DFT results

## Ba2ZrTiO6 [Fm-3m]
r2SCAN results
remark: without LO-TO splitting
top zone-centre optical mode: 780 cm-1

## GeSi4C [Imm2]
PBEsol results
remark: without LO-TO splitting
top zone-centre optical mode: 571 cm-1

## Mg4CuGa [I422]
r2SCAN results
remark: without LO-TO splitting
top zone-centre optical mode: 272 cm-1

## LaNiGe2Sn [I4mm], at the lattice parameters of LaPtGe2Sn
HSE06 results
remark: without LO-TO splitting
top zone-centre optical mode: 196 cm-1

## CoMo3 [Immm]
SevenNet-l3i5 (machine-learned potential) results
remark: without LO-TO splitting
top zone-centre optical mode: 222 cm-1

## CaMgVI6 [P312], (0001) plane strained biaxially by +2%, remaining dimensions unchanged
HSE06+D3 results
remark: without LO-TO splitting
top zone-centre optical mode: 218 cm-1

## cubic indium nitride, -1.6% (001) biaxial strain
AM05 results
remark: without LO-TO splitting
top zone-centre optical mode: 456 cm-1
observed: InN (F-43m): highest zone-centre phonon = 457 cm⁻¹ (film, Raman scattering)

## ZnTl2SiSe4 [I-42m]
PBEsol results
remark: without LO-TO splitting
top zone-centre optical mode: 401 cm-1